C6H14F2N2O10Sn2 (P-1): theory against experiment

Volume: calculated: r2SCAN+rVV10 9.352 Å³/atom; rVV10 9.664 Å³/atom | experiment: 9.83 Å³/atom (diffraction)